PET-OMAD-S (machine-learned potential) run on In4GaAs5 [Imm2] (remark: without LO-TO splitting) finished: highest Γ-point phonon frequency = 237 cm⁻¹ [experimental value: In0.8Ga0.2As (alloy, F-43m): highest zone-centre phonon = 250 cm⁻¹ (far-infrared reflectivity)]
Stillinger-Weber (force field) run on HgZnSeTe [P3m1, trigonal] finished: B0 = 53 GPa
r2SCAN+D3(BJ) run on CuC5N3H4S [P21, monoclinic], +1% (001) biaxial strain (remark: doubtful) finished: direction-averaged hole mass mh (harmonic mean) = 2.178 m0
DFT (PBEsol) run on brownmillerite Sr2In2O5 [Ima2, orthorhombic] finished: atomic volume = 15.5 Å3/atom [experimental value: volume = 15.46 Å³/atom (diffraction)]
DFT (PBEsol) run on Hf2N2S [Immm, orthorhombic] finished: atomic volume = 16.2 Å3/atom
PET-MAD-S 1.6 (machine-learned potential) run on VSiC2 [P3m1, trigonal] finished: atomic volume = 10.9 Å3/atom
HSE06@PBE run on MgI2, two-dimensional (2D) nanosheet finished: VBM depth below vacuum = 6.94 eV
PBEsol+D3 run on Cu3Sn [P-6m2, hexagonal] (remark: doubtful: it includes the strain energy of another functional's geometry) finished: formation energy from the elements = 0.29 eV/atom [experimental value: Cu3Sn (phase not stated): formation enthalpy = -30.1 kJ/mol]
DFT (PBE) run on Pd2Si [P63/mmc, hexagonal] finished: D(E) averaged from about 0.2 eV below to about 0.2 eV above EF = 0.441 states/eV per atom
DFT (PBEsol) run on B2 AuZn [Pm-3m, cubic] (remark: without LO-TO splitting) finished: highest Γ-point phonon frequency = 146 cm⁻¹
r2SCAN meta-GGA run on ZnP4 [P21/c, monoclinic], cell parameters taken from CdP4 finished: calculated energy gap = 0.79 eV
r2SCAN meta-GGA run on SrB6 [Pm-3m] finished: lowest q = 0 optical phonon frequency ν_opt (minus sign if imaginary) = 172.2 cm⁻¹
SevenNet-l3i5 (machine-learned potential) run on Sr2Nb2O7 [Cmc21] finished: atomic volume = 14.5 Å3/atom [experimental value: volume = 13.58 Å³/atom (diffraction)]
MACE-MPA-0 (machine-learned potential) run on In2NAs [P-4m2, tetragonal] finished: lowest q = 0 optical phonon frequency ν_opt (minus sign if imaginary) = 68.35 cm⁻¹
DFT (PBE) run on La4Sb3 [I-43d], -0.8% uniaxial strain along [111] finished: atomic volume = 32.6 Å3/atom [experimental value: unstrained La4Sb3 (I-43d): volume = 32.08 Å³/atom (diffraction)]
DFT (PBE) run on RePC [Pmm2, orthorhombic] finished: formation energy from the elements = 0.69 eV/atom